DFT results

- Cs2Li2RhO4 in Immm: mTASK largest local magnetic moment (spin contribution) 0.640 μB
- ordered LiTaSe<sub>0.5</sub>Te<sub>1.5</sub> in P3m1: MACE-MPA-0 (machine-learned potential) elastic tensor component C<sub>44</sub> 34.02 GPa, ν (Hill average) 0.239, polycrystalline longitudinal elastic wave velocity v<sub>l</sub> 3.573 km s⁻¹, v<sub>t</sub> (polycrystal) 2.093 km s⁻¹, Debye temperature from elastic constants 248.6 K
- Cu<sub>3</sub>Fe in I4/mmm: SevenNet-l3i5 (machine-learned potential) elastic tensor component C<sub>44</sub> 78.55 GPa, ν (Hill average) 0.361, polycrystalline longitudinal elastic wave velocity v<sub>l</sub> 4.702 km s⁻¹, v<sub>t</sub> (polycrystal) 2.193 km s⁻¹, Debye temperature from elastic constants 320.6 K
- Ga<sub>4</sub>LaMg in P6/mmm: DFT-LDA (remark: doubtful: it includes the strain energy of another functional's geometry) ΔE<sub>f</sub> -0.5 eV per atom
- Ni3PtCu4 in P2/m: DFT (r2SCAN) density of states within about 0.2 eV of the Fermi energy 0.667 states/eV per atom, electron spin polarization in an energy window around E<sub>F</sub> -44.54 %, largest local magnetic moment (spin contribution) 0.700 μB
- Al<sub>8</sub>Cu<sub>2</sub>W in C2/m, on the lattice of WMo2Al8: optPBE-vdW calculated E<sub>g</sub> 0.0 eV
- TiMoReS6 in Cm: r2SCAN+rVV10 average volume per atom 18 A^3/atom
- Ag<sub>4</sub>Co<sub>3</sub>Cu<sub>5</sub> in P3m1: r2SCAN+rVV10 (remark: doubtful: it includes the strain energy of another functional's geometry) ΔE<sub>f</sub> 0.2 eV per atom
- Ge<sub>2</sub>V<sub>2</sub>W in P4/mbm: DFT (r2SCAN) bulk elastic modulus 202 GPa
- CoMn<sub>2</sub>Si in F-43m: DFT (r2SCAN) density of states within about 0.2 eV of the Fermi energy 0.831 states/eV per atom, average v<sub>F</sub> 3.064 10⁵ m/s, electron spin polarization in an energy window around E<sub>F</sub> -55.58 %, largest local magnetic moment (spin contribution) 3.575 μB
- Ga<sub>4</sub>NbRh<sub>6</sub>Ti in Cmmm: hybrid DFT (HSE06) ΔE<sub>f</sub> -0.9 eV per atom
- NiTe<sub>2</sub> in Cmcm: DFT (r2SCAN) density of states within about 0.2 eV of the Fermi energy 0.500 states/eV per atom
- CuAl2S3I in Cm, +1.5% uniaxial strain along [100]: hybrid DFT (HSE06) calculated minimum vertical band gap 2.832 eV, energy difference ΔE with respect to the unstrained lattice 1.218 meV per atom, axial stress under uniaxial loading (tensile positive) 1.143 GPa
- Sc2Zn3Si in Fmmm: HISS calculated E<sub>g</sub> 0.0 eV
- GaS<sub>4</sub>V<sub>2</sub> in I4<sub>1</sub>/amd, -2% uniaxial strain along [110]: hybrid DFT (HSE06) (remark: doubtful: the run may have ended in a false, metastable or unconverged electronic or spin state) calculated E<sub>g</sub> 0.0 eV
- AsCaCd in C2/m: HISS calculated E<sub>g</sub> 1.3 eV
- CuIr<sub>5</sub> in P4/mmm: DFT (PBEsol) elastic tensor component C<sub>33</sub> 440.1 GPa, elastic tensor component C<sub>44</sub> 206.2 GPa, ν (Hill average) 0.266, polycrystalline longitudinal elastic wave velocity v<sub>l</sub> 5.259 km s⁻¹, v<sub>t</sub> (polycrystal) 2.970 km s⁻¹, Debye temperature from elastic constants 410.9 K
- Mn6PdPt3Ni4 in P1: DFT (r2SCAN) (remark: not the ground state) average volume per atom 14 A^3/atom
- Al<sub>7</sub>P<sub>4</sub>Sb<sub>3</sub> in R3m: MACE-MPA-0 (machine-learned potential) average volume per atom 24 A^3/atom
- Nb<sub>2</sub>O<sub>6</sub>Ti in C2/c: MACE-MPA-0 (machine-learned potential) wavenumber of the lowest-lying optical phonon at the Brillouin zone centre (negative if imaginary) 66.00 cm^-1
- MgNNi in P4/mmm: DFT (PBEsol) bulk elastic modulus 141 GPa
- Fe<sub>3</sub>NbTa<sub>2</sub> in P4/mmm: DFT (PBEsol) wavenumber of the lowest-lying optical phonon at the Brillouin zone centre (negative if imaginary) 75.46 cm^-1
- β-O<sub>3</sub>W in Pbcn, at 8 GPa: DFT (PBEsol) (remark: doubtful: the result may have an error that comes from the set-up or the analysis) hole effective mass (harmonic mean over directions) 1.863 m0
- Ga<sub>4</sub>HfMn<sub>2</sub> in Immm: DFT (r2SCAN) net spin moment 1.0 Bohr magnetons per atom
- B<sub>4</sub>CrSc in Cmmm: PET-OMat-S (machine-learned potential) wavenumber of the lowest-lying optical phonon at the Brillouin zone centre (negative if imaginary) 238.3 cm^-1
- BaBiSe2F in P4/nmm, +1% uniaxial strain along [110]: hybrid DFT (HSE06) average volume per atom 27 A^3/atom
- GeSiTi<sub>3</sub> in Cmcm: DFT (r2SCAN) density of states within about 0.2 eV of the Fermi energy 0.786 states/eV per atom
- antiperovskite Sc3InN in Pm-3m, -1.2% biaxial strain in the (111) plane: r2SCAN-L average volume per atom 17 A^3/atom; vs measured: unstrained Sc3InN (Pm-3m): volume = 17.60 Å³/atom (diffraction)
- MnScSi in P4/nmm: DFT-LDA (remark: without LO-TO splitting) top zone-centre optical mode 389 cm^-1
- ZrTi4N5 in I4/mmm: SevenNet-0 (machine-learned potential) ΔE<sub>f</sub> -1.7 eV per atom
- W3MoO12 in I4mm, +2.4% uniaxial strain along [100]: GW (G0W0@r2SCAN) calculated E<sub>g</sub> 1.0 eV
- Ir<sub>3</sub>NiSi<sub>2</sub> in Ibam: hybrid DFT (HSE06) (remark: doubtful: it includes the strain energy of another functional's geometry) ΔE<sub>f</sub> -0.6 eV per atom